Simulation summary

Ca2N (R-3m) / revPBE / atomic volume 24.3 Å³ per atom [expt.: volume 24.02 Å³/atom (298 K, diffraction)]